First-principles data

Calculations on Al4PNSb2 (I-42m) with DFT (r2SCAN) yield an E<sub>f</sub> of -0.4 eV atom⁻¹.
Calculations on Mg2Cd3S5 (I-4m2) with DFT (PBEsol) yield an electron effective mass m* of 0.19 m_e.
With DFT (PBEsol), we obtain for MgLi2SiSe4 (I-42m) a reciprocal of the direction-averaged inverse hole effective mass of 1.188 m_e, a Voigt–Reuss–Hill shear modulus of 14.05 GPa, an E<sub>VRH</sub> of 37.51 GPa, an elastic stiffness constant C<sub>11</sub> of 54.67 GPa and an elastic stiffness constant C<sub>12</sub> of 37.42 GPa.
Calculations on CrFe5Pt (R3m) with SevenNet-l3i5 (machine-learned potential) yield a lowest zone-center optical phonon frequency (negative if imaginary) of 41.72 cm-1.
Calculations on carbon dioxide phase III with DFT (r2SCAN) yield an electron effective mass m* of 0.71 m_e.
Calculations on MgGa2Te4 (I422) (at 4 GPa) with DFT (LDA) yield a volume per atom of 26 A^3/atom.
Calculations on monoclinic VTaO<sub>4</sub> (P2/c) with DFT (PBEsol) yield a lattice constant a of 4.609 Å, a b of 5.595 Å, a lattice parameter c of 4.987 Å, a theoretical density of 7.644 g/cm³, an average nearest-neighbor distance of 1.951 Å and a β angle of the conventional unit cell of 91.13 deg.
With r2SCAN+D3(BJ), we obtain for triclinic C<sub>6</sub>H<sub>5</sub>ClN<sub>2</sub> (P-1) (under 2 GPa pressure) a volume per atom of 10 A^3/atom. In the lab, C6H5ClN2 (P-1) at ambient pressure shows a volume of 12.61 Å³/atom (123 K, diffraction).
Calculations on Li4FeN2 (Immm) with PET-OMat-S (machine-learned potential) yield a Voigt–Reuss–Hill shear modulus of 25.76 GPa, an E<sub>VRH</sub> of 65.39 GPa, a ν<sub>H</sub> of 0.269, a speed of sound (longitudinal, polycrystalline) of 6.127 km s⁻¹, an isotropic aggregate V<sub>S</sub> of 3.444 km s⁻¹ and a Debye characteristic temperature from elastic data of 495.7 K.
With rVV10, we obtain for C12H8Br2AgN4 (P-1) a lowest zone-center optical phonon frequency (negative if imaginary) of 43.94 cm-1.
With DFT (r2SCAN), we obtain for Zr8NiRuGa2 (P422) a theoretical density of 7.175 g/cm³, an average nearest-neighbor distance of 2.745 Å, a lattice constant a of 6.602 Å, a lattice parameter c of 5.464 Å and an avg. NN distance at the Ru site (10 neighbors) of 2.766 Å.
With MS-PBEl, we obtain for rutile vanadium dioxide (P4<sub>2</sub>/mnm) (UUDD spin arrangement) a largest on-site spin moment of 0.968 μ_B and an E − E(FM start) of 90.97 meV per V atom.
Calculations on monoclinic molybdenum diselenide (C2/m) (+0.75% (100) biaxial strain) with hybrid DFT (HSE06) yield a calculated energy band gap of 0.0 eV. As measured, unstrained MoSe2 (2H, P63/mmc) has a band gap of 1.08 eV (300 K, photocurrent spectroscopy).
With DFT (PBEsol), we obtain for orthorhombic TiMoPdSi<sub>3</sub> (Amm2) (same cell size and shape as TiMoNiSi<sub>3</sub>) a density of electronic states g(E) within roughly 0.2 eV on either side of the Fermi level of 0.703 states/eV per atom.
Calculations on PtAgCuAl (Pmmm) (+1.6% biaxial strain in the (001) plane) with PET-MAD-S 1.6 (machine-learned potential) yield a volume per atom of 15 A^3/atom.
With DFT (LDA), we obtain for monoclinic Hf<sub>2</sub>VSe<sub>4</sub>Te<sub>2</sub> (C2/m) a density of electronic states g(E) within roughly 0.2 eV on either side of the Fermi level of 0.601 states/eV per atom, a spin polarization near the Fermi level of 72.04 % and a largest on-site spin moment of 1.605 μ_B.
With AK13, we obtain for tetragonal Cu<sub>2</sub>CdSiS<sub>4</sub> (I-42m) a calculated energy band gap of 2.0 eV. As measured, Cu2CdSiS4 (wurtz-stannite, Pmn21) has a band gap of 2.45 eV (300 K, indirect).
With DFT (PBEsol), we obtain for monoclinic Y<sub>2</sub>Co<sub>2</sub>CIn<sub>2</sub> (C2/m) a volume per atom of 18 A^3/atom.
Calculations on tetragonal SrMgLiSi<sub>2</sub> (P4<sub>2</sub>/mmc) (same cell size and shape as SrMgZnSi<sub>2</sub>) with DFT (LDA) yield a calculated energy band gap of 0.0 eV.
Calculations on VMoB (Cmcm) (on the lattice of TaMoB) with DFT (r2SCAN) yield an average nearest-neighbor distance of 2.234 Å and an avg. NN distance at the V site (6 neighbors) of 2.378 Å.
With PET-OMat-S (machine-learned potential), we obtain for cubic YAgCuGa (F-43m) a Voigt–Reuss–Hill shear modulus of 10.67 GPa, an E<sub>VRH</sub> of 30.68 GPa, an elastic stiffness constant C<sub>11</sub> of 97.97 GPa, an elastic stiffness constant C<sub>12</sub> of 74.46 GPa, an elastic stiffness constant C<sub>44</sub> of 10.00 GPa and a ν<sub>H</sub> of 0.438.
Calculations on tetragonal Nb<sub>5</sub>CuAl<sub>4</sub> (P4/mmm) with SevenNet-l3i5 (machine-learned potential) yield an E<sub>f</sub> of -0.3 eV atom⁻¹.
Calculations on tetragonal ruthenium diselenide (P4<sub>2</sub>/mnm) with DFT (r2SCAN) yield an average nearest-neighbor distance of 2.445 Å, a lattice constant a of 5.634 Å, a lattice parameter c of 3.839 Å and an avg. NN distance at the Se site (3 neighbors) of 2.455 Å.
With r2SCAN+rVV10, we obtain for ZnGeTe (P3m1) an E<sub>f</sub> of 0.1 eV atom⁻¹.
Calculations on monoclinic Zr<sub>3</sub>Pt<sub>2</sub>Si<sub>4</sub> (C2/m) with DFT (r2SCAN) yield an avg. NN distance at the Pt site (4 neighbors) of 2.433 Å.
With DFT (r2SCAN), we obtain for orthorhombic KMn<sub>2</sub>F<sub>7</sub> (Cmmm) a density of electronic states g(E) within roughly 0.2 eV on either side of the Fermi level of 0.071 states/eV per atom, a spin polarization near the Fermi level of 100 % and a largest on-site spin moment of 3.446 μ_B.
Calculations on monoclinic Zr<sub>4</sub>Ta<sub>2</sub>SiC<sub>4</sub> (C2/m) (under 4 GPa pressure) with DFT (PBEsol) yield a calculated energy band gap of 0.0 eV.
Calculations on hexagonal MoAl<sub>5</sub> (P6<sub>3</sub>22) with EAM (force field) yield a volume per atom of 17 A^3/atom. When MoAl5 (P6322) is measured, the volume is 15.43 Å³/atom (diffraction).
With PET-OMat-S (machine-learned potential), we obtain for rhombohedral Bi<sub>2</sub>Sb<sub>2</sub>Se<sub>3</sub>Te<sub>3</sub> (R3m) (ordered, space group R3m, 0% unlike pairs) (remark: doubtful: it includes the strain energy of another functional's geometry) a configurational energy relative to the ordered R-3m structure containing 0% unlike pairs of 4.362 meV/atom.
Calculations on Zr3Pt4Sb2As2 (I-42m) with MACE-MPA-0 (machine-learned potential) yield a volume per atom of 22 A^3/atom.
With DFT (PBEsol), we obtain for monoclinic Ag<sub>2</sub>MnF<sub>6</sub> (C2/m) (remark: doubtful) an electron effective mass m* of 1.65 m_e.
With AM05, we obtain for cubic nickel germanate (Fd-3m) (under 7.5 GPa pressure) a calculated energy band gap of 0.5 eV.